Calculated properties

Formula & Space group & System & observed & Functional & ħω_p (Drude) [eV] \\
\hline
Sc5Hf2N7 & C2/m & - & - & r2SCAN, from the optical spectrum & 5.21 \\
Li4Pd2GeTe & P-4m2 & - & - & r2SCAN+rVV10, from the optical spectrum & 4.23 \\
MgHf2N3 & Pnma, orthorhombic & - & - & r2SCAN, from the optical spectrum & 5.03 \\
Hf4ZrN6 & Cmcm, orthorhombic & - & - & r2SCAN, from the optical spectrum & 3.54 \\
Ca2Sc4O7 & P-1, triclinic & - & - & r2SCAN, from the optical spectrum & 3.13 \\
Rb12Ag3O5 & P321, trigonal & - & - & r2SCAN+rVV10, from the optical spectrum & 2.59 \\
AgPd2Al5O8(OH)2 & P2/m, monoclinic & - & - & r2SCAN, from the optical spectrum & 2.28 \\
Ba2Pd & I41/amd, tetragonal & - & - & r2SCAN, from the optical spectrum & 2.09 \\
RbNaMgSb & P4/nmm, tetragonal & - & - & r2SCAN, from the optical spectrum & 2.35 \\
Sc3Zr3TaN8 & P2/m & - & - & r2SCAN, from the optical spectrum & 4.28 \\
CoNiSi4 & R-3m, rhombohedral & - & - & r2SCAN, from the optical spectrum & 5.79 \\
2H-TaS2 & P63/mmc, hexagonal & - & plasma energy 2.98 eV (roughly, in the basal plane, from the integrated optical conductivity, on a single crystal) & r2SCAN, from the optical spectrum & 3.00 \\
La3ZnN2 & P63/mmc, hexagonal & wavelength: 633, thickness: 10 & - & r2SCAN, from the optical spectrum & 2.69 \\
Ta3W2 & I4/mmm, tetragonal & - & - & r2SCAN+rVV10, from the optical spectrum & 7.18 \\
α-Ta5Si3 & - & wavelength: 633, thickness: 10 & - & r2SCAN, from the optical spectrum & 4.01 \\
Cu22OTe16 & Cm, monoclinic & wavelength: 633, thickness: 10 & - & r2SCAN, from the optical spectrum & 2.00 \\
TaCrGe & P-62m, hexagonal & wavelength: 633, thickness: 10 & - & PBEsol, from the optical spectrum & 1.84 \\
LaNiO3 & R-3c & - & - & r2SCAN, from the optical spectrum & 3.04 \\
LuMgHf2N4 & Imma, orthorhombic & - & - & r2SCAN, from the optical spectrum & 4.97 \\
CaNiIn2 & Cmcm, orthorhombic & - & - & r2SCAN, from the optical spectrum & 4.64 \\
MgTi2Ta2N5 & R-3m, rhombohedral & - & - & r2SCAN, from the optical spectrum & 2.49 \\
LaTa2O6 & Pnma, orthorhombic & - & - & r2SCAN, from the optical spectrum & 2.34 \\
Pt2ZnAlGeSi & Pnma, orthorhombic & - & - & r2SCAN, from the optical spectrum & 5.84 \\
InPb & I41md & - & - & r2SCAN, from the optical spectrum & 6.71 \\
Sr7Sn3O2 & Cmmm, orthorhombic & - & - & r2SCAN, from the optical spectrum & 1.53 \\
Ge5Te6Cl8 & P-3 & - & - & r2SCAN+rVV10, from the optical spectrum & 2.73 \\
TaSe3 & P21/m, monoclinic & - & - & r2SCAN, from the optical spectrum & 1.55 \\
Pt2Cu5Be5 & P4/nmm & - & - & r2SCAN, from the optical spectrum & 7.49 \\